First-principles data

In the lab, AlAs (F-43m) shows a band gap of 2.13 eV (zincblende, 300 K). PBEsol+D3(BJ) predicts that zinc-blende AlAs (F-43m) has a computed band gap of 1.33 eV. r2SCAN meta-GGA gives Zn4Li5 (P-3m1) a computed band gap of 0.00 eV. HSE06 hybrid DFT gives Hf2PbCaO6 (Imm2) (+2% biaxial strain in the (100) plane) a computed band gap of 4.39 eV. HISS predicts that Hf2TaNbSiGe (C2/c) has a computed band gap of 0.00 eV. rMS-RPBEl predicts that ordered Cd0.75Zn0.25Te (R3m) has a computed band gap of 0.86 eV. RS-DDH gives SnBaLiNaO4 (I-4) a computed band gap of 5.41 eV. MN12-SX gives TaLiO2 (P63/mmc) a computed band gap of 2.76 eV. HSE06 hybrid DFT predicts that MgPb2Sn2S5 (R3m) (remark: doubtful) has a computed band gap of 0.37 eV. TASK gives NbSn2S2Se4 (P3m1) a computed band gap of 0.00 eV. optB88-vdW predicts that Ga2ZnRh3 (P4/mmm) has a computed band gap of 0.00 eV. HSE06 hybrid DFT predicts that GaYH6 (R-3m) has a computed band gap of 0.00 eV. HSE06 hybrid DFT gives Al2GaInN4 (P-42m) (at 5 GPa) a computed band gap of 3.30 eV. Experimentally, unstrained WZn3N4 (Pmn21) has a band gap of 4.0 eV (powder, diffuse reflectance). DFT-LDA predicts that WZn3N4 (I-42m) (-3% biaxial strain in the (100) plane) has a computed band gap of 2.05 eV. revTPSS gives In2Ge2ScGaTe6 (C2) a computed band gap of 0.00 eV. r²SCAN+rVV10 predicts that CoGe2I6 (C2/m) has a computed band gap of 0.62 eV. TASK gives V2MgS6 (C2/m) a computed band gap of 1.12 eV. r²SCANh gives InAl2P2Sb (I-4m2) (at 4 GPa) a computed band gap of 1.71 eV. HSE06 hybrid DFT gives TiMoSi3C5 (P3m1) (+2% biaxial strain in the (0001) plane, other dimensions held) a computed band gap of 0.00 eV. DFT (PBEsol) predicts that AsVO4 (I41/amd) has a computed band gap of 1.50 eV. r²SCAN+D4 gives Cd3Se2Te (I-4m2) a computed band gap of 0.95 eV. In the lab, Y2C (R-3m) shows a band gap of 0 eV (metallic, no gap). HISS predicts that Y2C (P63/mmc) has a computed band gap of 0.00 eV. HSE06 hybrid DFT predicts that CsCu3Se2 (P-3m1) has a computed band gap of 2.62 eV. HSE06 hybrid DFT predicts that TaMo6 (R-3m) (+2% biaxial strain in the (0001) plane) has a computed band gap of 0.00 eV. HSE06 hybrid DFT gives BeHgMgS3 (Imm2) (-4.5% biaxial strain in the (001) plane, other dimensions held) a computed band gap of 2.76 eV.